Computed values

Experimentally, MoF5 (C2/m) has a volume of 14.65 Å³/atom (diffraction). Calculations on MoF5 (C2/m) with rev-vdW-DF2 (remark: has imaginary modes; open d shells are described poorly without a U) yield an atomic volume of 14.8 Å³/atom.

Calculations on the reaction O-H* + Mo(NtBu)2(NMe2)2 → O-Mo(NtBu)2(NMe2)* + HNMe2 (Mo(NtBu)2(NMe2)2 = bis(tert-butylimido)bis(dimethylamido)molybdenum) at a full inhibitor layer of butylphosphonic acid (bound by BuPO3H2 + OH* → PC4H10O3* + H2O; 5.4 per nm²), less one molecule per cell, on non-crystalline Al2O3 with 7.2 surface OH groups per square nanometer (simulation cell cross-section 1.11 nm²) with ωB97M-V//r2SCAN+rVV10 (remark: not checked against measurements; crowded by its periodic images; from a constrained structure, not a true saddle; one patch of a glass that a learned potential made; the reference layer relaxed to a lower form; the slab has a lower form) yield an activation energy Ea referenced to the adsorbed state of 8.14 eV.

With harmonic transition-state theory on rev-vdW-DF2, we obtain for bond scission in SiH3CH3* giving CH3* and SiH3* on C49-TiSi2(021) terminated by Si atoms (lattice constants a < c < b) (remark: this method missed its lab check on barriers) a log10 of the forward rate coefficient in s⁻¹ at 200 °C of -3.2, a log10 of the forward rate coefficient in s⁻¹ at 300 °C of -0.6, a log10 of the forward rate coefficient in s⁻¹ at 400 °C of 1.2, a 300 °C reverse rate constant per site at unit coverages, log10(k/s⁻¹) of -9.2 and a base-10 logarithm of the reactive sticking coefficient at 300 °C of -13.5.

Calculations on monoclinic (P21/c) Hf0.5Zr0.5O2 with Al on 6.25% of the cation sites, Y on 6.25% of the cation sites and compensating vacancies on 3.12% of the O sites (stress-free, one quasi-random Hf14Zr14Al2Y2O62 cell) with GGA-PBEsol (remark: not checked against measurements) yield a shortest pseudocubic lattice parameter of 5.143 angstrom, an intermediate axis length of the pseudocubic unit cell of 5.177 angstrom and a maximum pseudocubic lattice parameter of 5.281 angstrom.

With scalar-relativistic LDA, we obtain for a two-atom system of uncharged Cs and Lu in free space (lowest state found, referenced to the free atoms) (remark: not checked against measurements) an interaction energy ΔE_int at 0.9 Å of 461.0 eV, an interaction energy ΔE_int at 1 Å of 296.9 eV, an interaction energy ΔE_int at 1.1 Å of 195.4 eV, an interaction energy ΔE_int at 1.2 Å of 131.2 eV, an interaction energy ΔE_int at 1.3 Å of 90.15 eV and an interaction energy ΔE_int at 1.4 Å of 61.88 eV.

Calculations on the gas-phase dissociative ionization e⁻ + SiH2(OSiMe3) → SiH(OSiMe3) + H⁺ + 2 e⁻ with ωB97M-V//ωB97X-D3(BJ) (remark: not checked against measurements) yield a thermochemical reaction threshold ΔE(0 K) of 15.73 eV.

With HSE06 ΔSCF on r2SCAN geometries, we obtain for a Ga atom (with a share of the trapped electrons; neighbours O at 1.82, 1.88 and 1.91 Å; nearest metal Ga at 2.63 Å; 1.57 Å from the defect) at an O vacancy (charge 0; the missing O was bonded to 1 In and 2 Ga; nearest metals Ga at 1.6 Å, Ga at 1.7 Å, In at 2.0 Å, Ga at 3.0 Å and Ga at 3.3 Å) in a-In–Ga–Zn–O with cation ratio In:Ga:Zn = 1:4:1 (remark: not checked against measurements; a learned potential made the glass) a ΔBE(Ga 2p) relative to the Ga mean in the defect-free film of -0.10 eV.

With HSE, we obtain for an Al atom (bonded to 4 O at 1.70 to 1.85 Å; 2.9 Å from the defect's centre; 3.1 Å into the amorphous Al2O3 from the interface) at an O vacancy with added H (charge +3; 1.9 Å into the amorphous Al2O3 from the interface) in a stack of amorphous SiO2 with an amorphous Al2O3 overlayer (remark: one small model of the interface; includes a wider rearrangement of the stack; atoms move off their sites; the passivant doesn't stay bonded at the defect) a ground-state IAO charge of Al of 1.38 e.

Calculations on Br⁻ production by DEA to gas-phase PdBr2 with PdBr as the neutral fragment with ωB97M-V//ωB97X-D3(BJ) (remark: not checked against measurements) yield a thermochemical reaction threshold ΔE(0 K) of -1.66 eV.

Calculations on BN adsorbed on Rh(211) with optB88-vdW//rev-vdW-DF2 (remark: the same calculation in rev-vdW-DF2 missed its lab check) yield a formation energy taking BH3(g), NH3(g) and H2(g) as reference states of -1.82 eV.

With LAK, we obtain for cubic ZrTi2H4 (Fd-3m, No. 227) (r²SCAN geometry) (remark: its Fermi surface is small, so slight doping could change this greatly) an average Fermi velocity of 3.20 ×10⁵ m/s.

Calculations on isolated Ta atom on substrate-free 1T-PtSe2 single layer with a cross-layer Se vacancy pair on nearest-neighbour top and bottom sites with rev-vdW-DF2 on r2SCAN+rVV10 geometries (remark: not checked against measurements; a trap on the path costs more to leave) yield an energy barrier for passing through the monolayer from the landing site of 0.76 eV.

With ωB97M-V/C-PCM//B3LYP-D4, we obtain for the Ge–Si bond-breaking reaction with two HF in aqueous etching of SiGe, modeled by the Ge(SiH3)(OH)2-SiH3 cluster (3 extra explicit H2O, [preassociated etchant] = 1 M, direct route, no adduct) (remark: this method missed its lab check; in ωB97M-V/SMD it lies below a neighboring minimum, so is no barrier from that side) a ΔG‡ of TS2 (2 H transfers) measured from the separated reactants at 25 °C of 153.4 kJ/mol.

Calculations on a two-atom system of uncharged La and Au in free space (stationary La atom bombarded by Au at the stated lab energy, classical treatment, repulsive wall only, lowest state found) with scalar-relativistic r2SCAN (remark: not checked against measurements) yield a nuclear stopping cross section per target atom at a projectile energy of 242 eV of 664 eV Å², a nuclear stopping cross section per target atom at a projectile energy of 725 eV of 1340 eV Å², a nuclear stopping cross section per target atom at a projectile energy of 2418 eV of 2680 eV Å² and a nuclear stopping cross section per target atom at a projectile energy of 7254 eV of 4540 eV Å².

Calculations on an O atom (bonded to 2 In and 1 Ga; 3.56 Å from the defect) at an O vacancy holding two H (charge 0; as two H on metals; the missing O was bonded to 4 In; nearest metals In at 1.9 Å, In at 2.4 Å, In at 2.6 Å, In at 3.5 Å and In at 3.6 Å) in a-In–Ga–Zn–O with cation ratio In:Ga:Zn = 2:1:1 with LAK on r2SCAN geometries (remark: such values missed their lab check; a learned potential made the glass; includes a lasting rearrangement of the glass) yield an electric quadrupole coupling constant C_Q of the O-17 nucleus of 4.42 MHz.

With ωB97M-V//ωB97X-D3(BJ), we obtain for the gas-phase ligand-exchange reaction WCl6 + Zn(C2H5)2 → W(C2H5)Cl5 + Zn(C2H5)Cl (remark: not checked against measurements) an enthalpy change from reactants to products at 298 K of -77.6 kJ/mol, a ΔG of reaction at 100 °C and 1 bar of -84.2 kJ/mol, a ΔG of reaction at 200 °C and 1 bar of -86.3 kJ/mol, a ΔG of reaction at 300 °C and 1 bar of -88.5 kJ/mol and a ΔG of reaction at 400 °C and 1 bar of -90.8 kJ/mol.